Simulation summary

AgAuF4 (P4/mbm, tetragonal) was studied in DFT (r2SCAN), where its electronic permittivity by r2SCAN equals 4.26.
Within PBEsol, harmonic, Ca3Y5P4 (R-3m) (element: Ca) is found to have a lowest optical phonon at Γ (negative if imaginary) by PBEsol of 37 cm⁻¹, a highest phonon at Γ without the LO shift by PBEsol of 317 cm⁻¹, a lowest phonon among the waves that double the cell (negative if imaginary) by PBEsol of 11 cm⁻¹, a most imaginary phonon (negative, or 0 if there is none) by PBEsol of 0 cm⁻¹, a top of the phonon spectrum by PBEsol of 322 cm⁻¹ and a mean phonon frequency by PBEsol of 179 cm⁻¹.
Within DFT (r2SCAN), LiTcRu2Rh2 (P-6m2, hexagonal) is found to have a volume of 13.7 Å³ per atom.
Within DFT (r2SCAN), NiGaGe (F-43m, cubic) is found to have a volume of 14.8 Å³ per atom.
Within r2SCAN+rVV10, TlBaScBr6 (P321) is found to have a density of 5.07 g/cm³, an energy above competing phases of 25 meV/atom and a cohesive energy of 3.89 eV/atom.
Within DFT (r2SCAN), RhZn2 (P4/mmm, tetragonal) is found to have a density of 7.88 g/cm³, a cohesive energy of 3.15 eV/atom and a states at Fermi level of 0.263 per eV per atom.
Within DFT (r2SCAN), Co2Pd2Be3Al (P4/mmm, tetragonal) is found to have a formation energy of -0.49 eV per atom.
C11b NbSi2 was studied in DFT (r2SCAN), where its density equals 5.63 g/cm³, its energy above competing phases equals 116 meV/atom, its cohesive energy equals 5.68 eV/atom and its states at Fermi level equals 0.28 per eV per atom. In the lab, NbSi2 (P6222) shows a density of 5.7 g/cm³ (X-ray).
MgGeO3 (R3c) was studied in hybrid DFT (HSE06), where its theoretical least direct gap equals 4.79 eV. When MgGeO3 (Pbca) is measured, the optical gap is 5.68 eV (polycrystal, 295 K, diffuse reflectance).
Al4P2S3 (Cmc21, orthorhombic) was studied in hybrid DFT (HSE06), where its volume equals 21.8 Å³ per atom.
CoRh2Zn (Fm-3m, cubic) (pair: Co Zn) was studied in a learned potential, where its cost of the cheapest exchange of two atoms by a learned potential equals 0.10 eV and its height of the lowest other order in a small cell by a learned potential equals -12 meV per atom.
HgCd2 (I4/mmm, tetragonal) was studied in r2SCAN+rVV10, where its net magnetic moment equals 0.00 μB per atom.
Cu3FeS8 (R-3, rhombohedral) was studied in DFT (r2SCAN), where its net magnetic moment equals 0.00 μB per atom.
Within r2SCAN+rVV10, NaAl5Ge (Cmcm, orthorhombic) is found to have a volume of 19.8 Å³ per atom.
Zr2NbVSb2 (P-4m2) was studied in DFT (r2SCAN), where its formation energy equals -0.56 eV per atom.
Ba2ZnSi3 (Imm2, orthorhombic) was studied in r2SCAN+rVV10, where its net magnetic moment equals 0.00 μB per atom.